Simulation summary

CoAu2Ga2 (P3m1) | DFT-r2SCAN | volume: 16.9 Å³ per atom
tetragonal Ti2NbGe2 (P4/mbm), v_Ge^{0} defect, 40 atoms per supercell | DFT-r2SCAN | density of states within about 0.4 eV of the Fermi level: 0.590 states/eV per atom
monoclinic HfPtS4 (C2/m), freestanding sheet, 1L nanosheet | rev-vdW-DF2 | calculated smallest direct gap: 1.434 eV
(110)-oriented tetragonal Sr2Ca2Mg surface (I4/mmm), 8.8 Å thick film | r2SCAN+SOC | work function: 2.71 eV
tetragonal MgTiRh4Zn2 (P4/mmm) | WC | density of states within about 0.4 eV of the Fermi level: 0.434 states/eV per atom
CoNiCuAl2 (P3m1) | DFT-r2SCAN | lattice constant a: 3.926 Å | lattice constant c: 4.850 Å
trigonal Pt2Al3 (P-3m1) | PET-OMat-S (machine-learned potential) | volume: 16.3 Å³ per atom
cubic Sn6SiO8 (F-43m) | DFT-PBEsol | calculated widest gap near the Fermi level: 1.311 eV | calculated gap between filled and empty levels: 1.311 eV
tetragonal YCuMnGe2 (I-4m2) | PBEsol+DMFT | largest lasting moment of a d shell in the paramagnet: 3.113 μB | largest instantaneous moment of a d shell: 3.345 μB
(001)-oriented orthorhombic La3Co surface (Pnma), 6.5 Å thick film | DFT-HSE06 (remark: doubtful: it includes the strain energy of another functional's geometry) | surface energy: 0.77 J/m²
rhombohedral Mn3PtS8 (R-3m), freestanding sheet, 1L nanosheet | DFT (LDA) | ionization energy: 6.03 eV
Zn2SiF8 (C2/m), S substituting for F (2-fold site), 1 in 24 | TM | net spin moment of the cell: 1 μB | largest spin moment on one atom: 0.537 μB
monoclinic Zr9Si15Ge2C22 (Cm), dopants far apart | DFT-PBEsol (remark: doubtful: the cells may differ in a second way, such as a distortion that only some of them made, so their differences needn't come from the stated change) | interaction energy of the pair (negative for attraction): -1.976 eV
monoclinic ordered SrTe1.5Se1.5 (Cm) | DFT-PBEsol | hole mass (harmonic mean over directions): 0.254 m_e | shear modulus (Hill average): 24.37 GPa | Young's modulus (Hill average): 60.62 GPa | highest zone-centre vibration of the computed cell: 186.5 cm⁻¹ | median energy of the optical transitions: 2.419 eV | energy of mixing from SrTe3 and SrSe3 in the P-421m structure: -47.36 meV/atom
monoclinic InS (C2/m) | r2SCAN+D3(BJ) | volume: 26.5 Å³ per atom; vs observed: InS (Pnnm): volume = 23.29 Å³/atom (diffraction)
tetragonal MgY2 (P4/mmm) | DFT-r2SCAN | density of states within about 0.2 eV of the Fermi level: 1.276 states/eV per atom
Au12AgZn3 (P4/mmm), neutral Au vacancy (site 4 of 5), 32-atom cell, from the pure elements | AM05 (remark: doubtful: it includes the strain energy of another functional's geometry) | formation energy: 1.20 eV
tetragonal Rb5NaO2Te (P4/mmm), Te_Na^{0} defect, 36 atoms per supercell | DFT-PBEsol | net spin moment of the cell: 1 μB | largest spin moment on one atom: 0.240 μB
trigonal ZrMoSeTe3 (P3m1), Zr_Mo^{0} defect, 24-atom supercell, referenced to the pure elements | r2SCAN+rVV10 | formation energy: -1.31 eV
(100)-oriented orthorhombic ordered Hg0.4Zn0.6S surface (Imm2), 7.8 Å thick film | DFT-r2SCAN | electron affinity: 4.26 eV
(11-20)-oriented rhombohedral Zr2Nb2C3 surface (R-3m), 4.8 Å thick film | DFT-HSE06 (remark: doubtful: it includes the strain energy of another functional's geometry) | surface energy: 2.91 J/m²
trigonal Li2ReBr6 (P-31m), freestanding sheet, 1L nanosheet | r2SCAN+rVV10 (remark: not the ground state) | mean distance to the nearest neighbour: 2.562 Å | height between the outermost atoms: 2.942 Å | lattice constant a: 6.557 Å
TaAs (P63/mmc) | SevenNet-l3i5 (machine-learned potential) | formation energy: -0.49 eV per atom
YPt2Ge2 (Cmme), Pb substituting for Ge (4-fold site), 1 in 12 | DFT-r2SCAN (remark: doubtful: it relaxed to a cell whose proportions differ from the given one's by over 8%) | density of states within about 0.4 eV of the Fermi level: 0.468 states/eV per atom